Computed values

1. hexagonal ordered Hg0.5Zn0.5Se (P6_3mc, #186): AM05 calculated band gap 0.00 eV
2. orthorhombic ordered Mg0.5Zn0.5S0.5Se0.5 (Pmm2, #25): GW (G0W0@PBE) calculated band gap 3.10 eV
3. B2 FeCo (Pm-3m, #221): LDA (VWN) calculated band gap 0.00 eV; vs experiment: FeCo (phase not stated): band gap = 0 eV (metallic, no gap)
4. monoclinic ordered Si0.75Sn0.25 (Cm, #8), on the lattice of Ga3Sn: r²SCAN calculated band gap 0.00 eV
5. NbCu (P-6m2): GGA-PBE calculated band gap 0.00 eV
6. PbZrO2Se (P4/mmm): B3LYP calculated band gap 2.08 eV
7. tetragonal ScYN2 (P4/mmm, #123), +1.6% uniaxial strain along [110]: optB86b-vdW (remark: doubtful: the gap is so narrow that the bands may be crossed or inverted) calculated band gap 0.02 eV
8. tetragonal ordered PbZr0.5Ti0.5O3 (P4/mmm, #123), at 6 GPa: LDA calculated band gap 1.53 eV
9. tetragonal ZrPb3O5 (I4/mcm, #140), at 6 GPa: PBE0@PBE calculated band gap 2.97 eV
10. monoclinic Al5ZrC6 (C2/m, #12), +1.5% shear strain between [010] and [001]: GGA-PBE calculated band gap 0.00 eV
11. trigonal PdTe2 (P-3m1, #164), +2.25% shear strain between [1-100] and [0001]: GGA-PBEsol calculated band gap 0.00 eV; vs experiment: unstrained PdTe2 (P-3m1): band gap = 0 eV (a metal, no gap)
12. rhombohedral Zn4Mg3O7 (R3m, #160), R3m order with 14% unlike pairs: GGA-PBEsol calculated band gap 1.09 eV